ordered Hf0.5Zr0.5C (No. 166) by PBE+SOC -> calculated band gap 0.00 eV
InOF (indium oxide fluoride) (No. 166) by MS2 -> calculated band gap 1.68 eV
IrO2 (iridium(IV) oxide) (No. 136), ε_biax = -2.25% in the (100) plane by DFT-LDA -> calculated band gap 0.00 eV [lab value: unstrained IrO2 (rutile, P42/mnm): band gap = 0 eV (metallic, no gap)]
rock-salt barium monosulfide, 4 GPa by GW (G₀W₀@PBEsol) -> calculated band gap 3.21 eV [lab value: BaS (rock salt, Fm-3m) at ambient pressure: band gap = 3.78 eV (indirect)]
cristobalite-type BPO4 (I-4), -1.5% biaxial strain in the (100) plane by HSE06@PBE -> calculated band gap 9.50 eV
2H-CuInO2 (P63/mmc) by DFT-LDA -> calculated band gap 0.49 eV
Au2S (digold sulfide) (No. 224), ε_biax = +1% in the (001) plane by HSE06@PBE -> calculated band gap 2.54 eV
GaAl2P2As (I-4m2) by DFT (PBEsol) -> calculated band gap 1.40 eV
zinc-blende gallium monoarsenide, uniaxial strain ∥ [110]: -1% by GW (G₀W₀@PBEsol) -> calculated band gap 1.29 eV [lab value: unstrained GaAs (zincblende, F-43m): band gap = 1.4 eV]
wurtzite zinc monoxide (No. 186) by PW91 -> calculated band gap 0.76 eV [lab value: band gap = 3.37 eV (300 K)]
rhombohedral YOF (R-3m) by DFT (PBE) -> calculated band gap 5.07 eV [lab value: band gap = 7.2 eV (powder)]
CaF2 (Fm-3m), at 16 GPa by HSE06@PBE -> calculated band gap 10.41 eV [lab value: CaF2 (fluorite, Fm-3m) at ambient pressure: band gap = 12.2 eV (low temperature)]
CaMg2N2 (calcium magnesium nitride) (No. 164) by DFT (PBEsol) -> calculated band gap 2.13 eV [lab value: band gap = 3.2 eV (trigonal P-3m1, powder, 300 K, diffuse reflectance)]
3C-carborundum, uniaxial strain ∥ [110]: +1% by GW (G₀W₀@PBE) -> calculated band gap 2.13 eV [lab value: unstrained SiC (cubic 3C zincblende, F-43m): band gap = 2.4 eV]
ordered Sr0.25Ca0.75O (No. 221) by DFT-LDA -> calculated band gap 3.09 eV
B3 beryllium monosulfide by GW (G₀W₀@LDA) -> calculated band gap 4.62 eV [lab value: band gap = 5.5 eV]
hcp lutecium, 1 GPa by DFT-LDA -> calculated band gap 0.00 eV [lab value: Lu (P63/mmc) at ambient pressure: band gap = 0 eV (a metal, no gap)]
Hg2STe (P-4m2) by hybrid DFT (HSE06) -> calculated band gap 0.00 eV
Ca2ZnN2 (I4/mmm), +1.6% biaxial strain in the (001) plane by DFT (PBE) -> calculated band gap 0.86 eV [lab value: Ca2ZnN2 (I4/mmm): optical gap = 1.6 eV (roughly, an indirect gap, at 300 K, by diffuse reflectance, on a polycrystal)]
alpha-GeTe (R3m) by DFT (PBEsol) -> calculated band gap 0.35 eV [lab value: optical gap = 0.5 eV]
rock-salt MgS (Fm-3m) by LAK -> calculated band gap 3.70 eV
CuAu-ordered Ga0.5Al0.5N by PBE+D3 -> calculated band gap 2.75 eV
ordered Ba0.5Sr0.5Cd2As2 (No. 12) by HSE06@PBE -> calculated band gap 0.85 eV
ordered CdS0.5Te0.5 (No. 115) by DFT (PBEsol) -> calculated band gap 0.40 eV
diamond (carbon), ε_biax = -0.8% in the (001) plane by GLLB-SC -> calculated band gap 5.25 eV [lab value: unstrained C (diamond, Fd-3m): band gap = 5.4 eV (300 K)]
ordered Sc0.5Al0.5N (No. 115) by DFT (PBEsol) -> calculated band gap 2.08 eV
Ge2TaTi (No. 47) by WC -> calculated band gap 0.00 eV
Cr3Si-type GeV3 by DFT (PBE) -> calculated band gap 0.00 eV [lab value: band gap = 0 eV (a metal, no gap)]
antiperovskite BPbSc3 by DFT (r2SCAN) -> calculated band gap 0.00 eV
BaO (baria) (No. 225), with the lattice vectors of SrO by DFT (PBE) -> calculated band gap 1.17 eV [lab value: unstrained BaO (rocksalt, Fm-3m): band gap = 4.0 eV]
Hf2Pd (No. 139) by RPBE -> calculated band gap 0.00 eV
AlN3Sc2 (No. 164) by GW (G₀W₀@PBEsol) -> calculated band gap 1.39 eV